Crystal	Space group	System	Theory	Remark	Result	experimental value
NiFe2Cr2	Fmm2, no. 42	-	PBE	-	DOS at the Fermi level 0.906 states/eV per atom; electron spin polarization in an energy window around E_F -3.60 %; maximum local spin moment 2.447 μ_B	-
AlGa2As3	Cm, no. 8	-1% uniaxial strain along [100]	PBE	-	longest center-to-vertex distance in the As coordination polyhedron 2.501 Å; mean strain normal to the load axis 0.236 %	-
FeNi3	I4/mmm, no. 139	-	PW91	-	near-Fermi-level density of states (DOS, window half-width ≈ 0.2 eV) 0.973 states/eV per atom; average electron speed at the Fermi level 2.436 10⁵ m/s; electron spin polarization in an energy window around E_F -67.14 %; maximum local spin moment 2.782 μ_B	FeNi3 (Cu3Au type, Pm-3m): ordered moment = 2.99 μB (for Fe, ordered state)
Zr2InC MAX phase	P63/mmc	-3% biaxial strain in the (0001) plane	MACE-MPA-0 (machine-learned potential)	-	mean atomic volume 17.6 Å^3/atom	-
ZrNb3O8	I-42m, no. 121	+0.75% biaxial strain in the (110) plane	MACE-MPA-0 (machine-learned potential)	doubtful: the cells may differ in a second way, such as a distortion that only some of them made, so their differences needn't come from the stated change	mean atomic volume 11.3 Å^3/atom	-
NbTaLiNaO6	R3, no. 146	-1.6% biaxial strain in the (0001) plane	HSE06@PBE	-	calculated band gap E_g 5.19 eV	-
Fe2Pt3Ni3	Cmmm	+1.5% uniaxial strain along [010]	EAM (force field)	-	mean atomic volume 12.2 Å^3/atom	-
Ga4TeSeS2	P3m1, no. 156	-	PBE+D3(BJ)	-	elastic modulus C44 10.30 GPa	-
TaS2	-	sheet, -1.6% biaxial strain in its plane	PBEsol	-	workfunction 5.91 eV	-
NiHfSi2	P4/mmm, no. 123	-	PBE	-	near-Fermi-level density of states (DOS, window half-width ≈ 0.2 eV) 0.464 states/eV per atom	-
InScYN3	Imm2, no. 44	-	LDA	doubtful: it includes the strain energy of another functional's geometry	relative energy vs. the C2/m ordering with 71% heteroatomic pairs -14.85 meV/atom	-
boron nitride	Fmm2, no. 42	-	LDA	-	relative total energy (P-6m2 phase taken as zero) 2.30 meV/atom	-
InYO3	P3m1	-	PBEsol	-	mean atomic volume 12.8 Å^3/atom	InYO3 (P63cm): volume = 13.86 Å³/atom (diffraction)
zinc telluride	Cmcm, no. 63	on the lattice of MnTe	LDA	doubtful	near-Fermi-level density of states (DOS, window half-width ≈ 0.4 eV) 0.239 states/eV per atom	-
TiNi4GeO8	F-43m, no. 216	-	r2SCAN	not the ground state	mean atomic volume 10.1 Å^3/atom	-
Zn2EuGe2	P4/nmm, no. 129	+3% shear strain between [110] and [001]	PBE	-	mean distance to the closest neighbouring atom 2.673 Å; shortest center-to-vertex distance in the Eu coordination polyhedron 3.299 Å; longest center-to-vertex distance in the Eu coordination polyhedron 3.491 Å	-
magnesium antimonide	P-3m1, no. 164	-	PBE+D3(BJ)	-	calculated direct band gap 1.245 eV	-
GeBiSbTe4	R-3m, no. 166	at 2 GPa	r²SCAN+rVV10	-	CBM effective mass 0.08 mₑ	-
Sn2SSe3	P3m1, no. 156	on the lattice of W2SSe3	LDA	-	near-Fermi-level density of states (DOS, window half-width ≈ 0.2 eV) 0.581 states/eV per atom	-
CrOsO4	C2/m, no. 12	-	PBE+U	-	lattice constant a 9.350 Å; b lattice parameter 5.801 Å; lattice parameter c 4.739 Å; angle β between the conventional lattice vectors a and c 92.20 degrees	-
lithium aluminum telluride	R3m, no. 160	-	PBE+D3(BJ)	-	lowest zone-centre optic mode frequency (negative when imaginary) 42.83 cm^-1	-
Al2CuTa	I4/mmm, no. 139	on the lattice of TaTiAl2	PBEsol	-	calculated band gap E_g 0.00 eV	-
SnSi2O6	C2, no. 5	+1.6% biaxial strain in the (001) plane	PBE	-	CBM effective mass 0.58 mₑ	-
Cd2SeTe	P-4m2, no. 115	-	PBE	-	ΔE_f -0.53 eV atom⁻¹	-
SiGe	R-3m	+0.75% biaxial strain in the (0001) plane	PBEsol	-	mean atomic volume 21.7 Å^3/atom	-
AgYOSe	R3m, no. 160	-	PBE	-	mean atomic volume 19.4 Å^3/atom	-
ilmenite-type NiMnO3	-	+1.6% biaxial strain in the (0001) plane, other dimensions held	PBEsol	-	maximum local spin moment 2.515 μ_B	unstrained NiMnO3 (R-3): ordered moment = 2.2 μB (for Mn, neutron diffraction)
hexagonal nickel selenide	P63/mmc, no. 194	at 5 GPa	PET-OMat-S (machine-learned potential)	-	lowest zone-centre optic mode frequency (negative when imaginary) 115.1 cm^-1	-
strontium lanthanum gallate	I4mm, no. 107	-1.5% biaxial strain in the (110) plane	PBEsol	doubtful	hole effective mass m_h* harmonically averaged over directions 2.159 mₑ	-
TaNO	C2/m	-	PBE	-	mean atomic volume 13.8 Å^3/atom	volume = 13.51 Å³/atom (diffraction)
cubic lead titanate	-	-	BLYP	doubtful	CBM effective mass 0.69 mₑ	-
AlGaMgO4	Imma, no. 74	-0.8% uniaxial strain along [100]	PET-OMAD-S (machine-learned potential)	-	mean atomic volume 10.0 Å^3/atom	-